Computed values

| Compound | Symmetry | Method | Result | expt. |
|---|---|---|---|---|
| alpha-PbO2-type SnO2 | Pbcn | PBE | mean atomic volume 12 Å^3/atom | SnO2 (P42/mnm): volume = 11.92 Å³/atom (diffraction) |
| Nb4Se | P4_2/m | r2SCAN | E_f -0.4 eV per atom | - |